Simulation summary

chalcopyrite P2SnZn (space group I-42d)
functional: r²SCAN
remark: without LO-TO splitting
highest Γ-point phonon frequency: 356 1/cm

CdSnGeZnSe4 (space group Pm)
functional: DD-r2SCANH
calculated bandgap: 1.14 eV

Heusler Cu2InZr, external pressure of 2 GPa
functional: PBEsol
bulk modulus: 142 GPa

Ge4Mn (space group Im-3m)
functional: PBEsol
bulk modulus: 75 GPa

ordered YHg0.75Zn0.25 (space group P4/mmm), external pressure of 8 GPa
functional: OFR2
average volume per atom: 22.0 Å³ per atom

Li3PSSe3 (space group Cm)
functional: HSE06
calculated bandgap: 3.12 eV

Li2InGaSe4 (space group I-4)
functional: r2SCAN+D4
relative permittivity ε_r (electronic contribution, averaged over directions): 5.339
direction-averaged n(0): 2.311
extraordinary minus ordinary refractive index: 0.082

AuCa2Ga3 (space group Cm), uniaxially strained by -0.8% along [001]
functional: MACE-MPA-0 (machine-learned potential)
frequency of the lowest Γ-point optical mode (negative values denote imaginary frequencies): 56.54 1/cm

Ge2N2O (space group Imm2)
functional: r²SCAN
average volume per atom: 13.8 Å³ per atom
experiment: Ge2N2O (Cmc21): volume = 13.68 Å³/atom (diffraction)

Sc3CoAl3Ge2 (space group P-62m)
functional: SCAN
mean density of states in a window of roughly ±0.4 eV centred on E_F: 0.332 states/eV per atom

GeNbPt (space group P2_1/m)
functional: r²SCAN
remark: without LO-TO splitting
highest Γ-point phonon frequency: 259 1/cm

MgBi2O6 (space group P42/mnm), -0.5% biaxial strain in the (001) plane
functional: r²SCAN
average volume per atom: 12.6 Å³ per atom

CuLaO3 (space group Ama2)
functional: PBEsol
remark: doubtful
relative permittivity ε_r (electronic contribution, averaged over directions): 7.263
direction-averaged n(0): 2.695

Cl2INZn3 (space group Pm)
functional: PBEsol+D3(BJ)
effective mass of electrons: 0.24 m_e

ordered In0.25Al0.75P0.75Sb0.25 (space group Pmm2), +3% biaxial strain parallel to (001)
functional: DD-PBE0
calculated smallest direct gap: 1.580 eV

ordered Sr2In0.5Ga2.5Si (space group Imm2)
functional: optB88-vdW
mean density of states in a window of roughly ±0.4 eV centred on E_F: 0.390 states/eV per atom

CuPS3 (space group P42/mnm), +1.2% uniaxial strain along [001]
functional: TASK
calculated smallest direct gap: 1.761 eV
experiment: unstrained CuPS3 (P42/mnm): band gap = 2.2 eV (298 K, UV-vis diffuse reflectance)

ordered BeSiP1.5Sb0.5 (space group C2)
functional: r²SCAN
remark: without LO-TO splitting
highest Γ-point phonon frequency: 572 1/cm

HfN3NbTi (space group I4mm)
functional: PBEsol
frequency of the lowest Γ-point optical mode (negative values denote imaginary frequencies): 131.1 1/cm

Co2PtTi (space group P4/mmm), -0.75% biaxial strain parallel to (001)
functional: WC
mean density of states in a window of roughly ±0.2 eV centred on E_F: 0.877 states/eV per atom
average Fermi velocity: 2.416 10⁵ m/s
spin polarisation of the electronic states near the Fermi level: -72.54 %
highest spin magnetic moment among all atomic sites: 1.107 μB

Ga4Pb (space group I4/m), on the lattice of Al4Pb
functional: r²SCAN
mean density of states in a window of roughly ±0.2 eV centred on E_F: 0.390 states/eV per atom

K2HgSnSe4 (space group I-42m), -1.5% biaxial strain in the (001) plane
functional: SG4
average volume per atom: 27.2 Å³ per atom
experiment: unstrained K2HgSnSe4 (I-42m): volume = 28.27 Å³/atom (diffraction)

Ba3O4S5Sc2Zr (space group P1)
functional: MACE-MPA-0 (machine-learned potential)
Debye temperature from elastic constants: 322.8 K

AsS3Y4 (space group I4/mmm)
functional: optB88-vdW
average volume per atom: 22.1 Å³ per atom